Computed values

Calculations on defect chalcopyrite CdAl2Se4 (I-4) with HSE06 yield a theoretical Eg^dir of 3.079 eV. In experiments on it, the band gap is 3.08 eV (13 K, optical energy gap).
With HSE06, we obtain for rhombohedral InAl4AsSb4 (R3m) a theoretical Eg^dir of 1.118 eV and a hole effective mass mh* harmonically averaged over directions of 0.184 mₑ.
With HSE06, we obtain for monoclinic BAl2N3 (Cc) (-1% biaxial strain parallel to (100)) a theoretical Eg^dir of 4.601 eV.
Calculations on tetragonal Ag2CdGeS4 (I-42m) (under uniaxial strain of -1% in the [100] direction) with HSE06 yield a theoretical Eg^dir of 1.659 eV, an E(ε) − E(0) of 0.227 meV atom⁻¹ and an axial stress under uniaxial loading (tensile positive) of -0.311 GPa. When unstrained Ag2CdGeS4 (Pna21) is measured, the band gap is 2.32 eV (UV/vis/NIR diffuse reflectance).
With GW (G₀W₀@HSE06), we obtain for tetragonal gold aluminum selenide (AuAlSe2) (I-42d) a theoretical Eg^dir of 1.386 eV.
Calculations on monoclinic cesium thallium indium oxide (Cs3Tl2InO6) (C2/m) with r2SCAN yield a theoretical Eg^dir of 1.800 eV.
Calculations on NbFe2In (Fm-3m) (+1% biaxial strain in the (110) plane) with HSE06 yield a theoretical Eg^dir of 1.617 eV, an E(ε) − E(0) of 3.765 meV atom⁻¹ and a ⟨σ∥⟩ (tension positive) of 4.229 GPa.
With HSE06+D3, we obtain for hexagonal TeAsBr (P63mc) (in the TeAsCl lattice) a theoretical Eg^dir of 1.430 eV.
Calculations on ferroelectric lithium metaniobate with DD-r²SCANH yield a theoretical Eg^dir of 5.886 eV. Experiment gives it a smallest direct gap of 4.3 eV (single crystal, 298 K, direct transition).
With DD-PBE0, we obtain for triclinic ZnGa2SeSTe2 (P1) (-3% (100) biaxial strain, out-of-plane dimension fixed) a theoretical Eg^dir of 2.155 eV.
With DD-r²SCANH, we obtain for tetragonal Cd2STe (I-42d) a theoretical Eg^dir of 1.930 eV.
Calculations on 4H-carborundum (shear strain of +4.5% between the [0001] and [1-100] directions) with HSE06 yield a theoretical Eg^dir of 4.277 eV, an E(ε) − E(0) of 11.09 meV atom⁻¹ and a shear component of the stress tensor of 7.663 GPa. As measured, unstrained SiC (3C, F-43m) has a smallest direct gap of 6.0 eV (298 K).
With HSE06, we obtain for rhombohedral GeSb2Te4 (GST-124) (R3m) (-1% biaxial strain parallel to (0001)) a theoretical Eg^dir of 0.501 eV.
Calculations on orthorhombic GeSi5 (Imm2) (uniaxial strain ∥ [001]: +3%, transverse dimensions constant) with sX-LDA yield a theoretical Eg^dir of 1.384 eV.
Calculations on monoclinic hafnium tin oxide (HfSnO4) (C2/c) (+0.75% biaxial strain parallel to (100)) with r²SCAN+SOC yield a theoretical Eg^dir of 3.899 eV.
Calculations on orthorhombic aluminum telluride (Al2Te5) (Cmc21) (+2% (001) biaxial strain, out-of-plane dimension fixed) with LDA yield a theoretical Eg^dir of 0.971 eV.
Calculations on trigonal Hf2TiSiC4 (P3m1) with PBE0 yield a theoretical Eg^dir of 2.482 eV.
With TPSSh, we obtain for monoclinic V2S5 (vanadium(V) sulfide) (P21/m) (+1% biaxial strain parallel to (001)) a theoretical Eg^dir of 0.421 eV.
Calculations on cristobalite-type PNO (I212121) (+2% biaxial strain parallel to (010)) with DD-r²SCANH yield a theoretical Eg^dir of 8.821 eV.
With LDA, we obtain for BaAg2SnS2Se2 (C2) (-2% biaxial strain in the (001) plane) (remark: doubtful: the gap is so narrow that the bands may be crossed or inverted) a theoretical Eg^dir of 0.726 eV.
Calculations on tetragonal scandium yttrium aluminum nitride (Sc2YAlN4) (P4mm) with HSE06 yield a theoretical Eg^dir of 1.023 eV.
With r2SCAN, we obtain for rhombohedral In5Ga2P3As4 (R3m) a theoretical Eg^dir of 0.147 eV.
With HSE06, we obtain for monoclinic rubidium sodium zinc oxide (RbNaZnO2) (C2/c) (in the KNaZnO2 lattice) a theoretical Eg^dir of 3.599 eV.
With HSE06, we obtain for monoclinic zinc hafnium oxide (Zn2HfO4) (C2/m) (-0.5% biaxial strain parallel to (010)) a theoretical Eg^dir of 4.570 eV, an E(ε) − E(0) of 0.553 meV atom⁻¹ and a ⟨σ∥⟩ (tension positive) of -1.389 GPa.